Calculated properties

According to MACE-MPA-0+D3(BJ) (machine-learned potential), ordered Sn$_{0.25}$Si$_{0.75}$O$_2$ in #5 has a bulk modulus of 13 GPa.
According to PBEsol, TiSi3O8 in Cmmm (-2.4% biaxial strain in the (100) plane) has a hole mass (harmonic mean over directions) of 1.465 m_e, an energy relative to the unstrained cell of 22.76 meV/atom and a mean in-plane stress, positive in tension of -18.27 GPa.
At the PET-OMAD-S (machine-learned potential) level, In$_3$PAs$_2$ in #119 shows an elastic constant C44 of 35.86 GPa, a Poisson's ratio (Hill average) of 0.293, a Vickers hardness (empirical estimate) of 4.047 GPa, a longitudinal speed of sound in a polycrystal of 4.147 km/s, a transverse speed of sound in a polycrystal of 2.242 km/s and an elastic Debye temperature of 247.5 K.
At the GFN1-xTB (tight binding) level, wurtzite InP (+1.6% [1-100] uniaxial strain, lateral dimensions fixed) shows a lowest optical phonon at the zone centre (negative if imaginary) of 47.66 cm⁻¹.
According to PBE+U, BaGd$_2$PtO$_5$ in #127 has a formation energy of -3.02 eV/atom.
At the PET-OMat-S (machine-learned potential) level, Na9Pb4 in Cmcm shows a lowest optical phonon at the zone centre (negative if imaginary) of 12.17 cm⁻¹.
At the SevenNet-0 (machine-learned potential) level, PbSi$_7$C$_8$ in #156 shows a lowest optical phonon at the zone centre (negative if imaginary) of 57.63 cm⁻¹.
According to PBEsol, SnSi$_2$O$_6$ in #5 (in the unit cell of TiSi$_2$O$_6$) has a mean distance to the nearest neighbour of 1.662 Å and a mean distance from the Sn site to its 4 nearest neighbours of 1.937 Å.
At the LDA level, ordered Hf$_{0.25}$Zr$_{0.75}$O$_2$ in #12 (at 4 GPa) shows a volume of 10.3 Å³/atom.
At the PBE level, a sheet of SnGeBi4Se8 (+0.5% biaxial strain in its plane) (remark: doubtful) shows a work function of 5.69 eV.
According to PW91, ordered In$_{0.25}$Ga$_{0.25}$Al$_{0.5}$As$_{0.75}$Sb$_{0.25}$ in #4 (at 3 GPa) has a volume of 25.5 Å³/atom.
At the PBE level, TaWN$_2$ in #25 ((001) in-plane biaxial strain of -0.75%) shows a theoretical band gap of 0.00 eV.
At the mBJ level, Mg$_6$TeSO$_{12}$ in #148 (remark: doubtful) shows a hole mass (harmonic mean over directions) of 7.274 m_e.
At the SevenNet-l3i5 (machine-learned potential) level, PbTiO$_3$ in #38 ((001) in-plane biaxial strain of +1.5%, no out-of-plane cell relaxation) shows an energy relative to the unstrained cell of 5.354 meV/atom and a mean in-plane stress, positive in tension of 4.212 GPa.
At the PET-OMAD-S (machine-learned potential) level, K3NaCr2O8 in P-3m1 shows a volume of 15.7 Å³/atom. Experiment gives it a volume of 15.96 Å³/atom (diffraction).
At the SCAN level, SnSi3CGe3 in Amm2 (-1% uniaxial strain along [010]) shows a density of states within about 0.2 eV of the Fermi level of 0.224 states/eV per atom.
At the rev-vdW-DF2 level, MoCrS$_2$Se$_2$ in #156 ((0001) in-plane biaxial strain of -1.2%) (remark: doubtful: the gap is so narrow that the bands may be inverted) shows a hole mass (harmonic mean over directions) of 2.006 m_e.
At the PBEsol level, Hf$_4$VC$_5$ in #166 (in the unit cell of Ta$_4$VC$_5$) shows a density of states within about 0.2 eV of the Fermi level of 0.275 states/eV per atom.
According to PBE, rock-salt HfN in Fm-3m (remark: without LO-TO splitting) has a highest zone-center phonon frequency of 487 cm-1.
According to LDA, InGaAl2Sb4 in P-4m2 has a volume of 29.5 Å³/atom.
According to PBEsol, orthorhombic perovskite BaTiO$_3$ ((001) in-plane biaxial strain of +2%) has a lattice constant a of 4.034 Å, a lattice constant b of 5.768 Å, a lattice constant c of 5.618 Å, a density of 5.925 g/cm³, a mean distance to the nearest neighbour of 2.072 Å and a shortest distance from Ba to its first shell of neighbours of 2.730 Å. In experiments on BaTiO3 (Amm2), a = 3.99, b = 5.669, c = 5.682 Å (diffraction, on the paper's own axes). In experiments on unstrained BaTiO3 (tetragonal, P4mm), the density is 6000 kg/m³, or 6 g/cm³.
At the rSCAN level, NiCuAl$_2$ in #187 (in the unit cell of AgCuAl$_2$) (remark: doubtful) shows a mean Fermi velocity of 5.931 10⁵ m/s.
According to PBE, ordered Ba$_{0.5}$Sr$_{0.5}$TiS$_3$ in #187 has a volume of 22.7 Å³/atom.
According to PBE, BaSrHfSnO$_6$ in #216 (remark: doubtful) has a hole mass (harmonic mean over directions) of 1.214 m_e.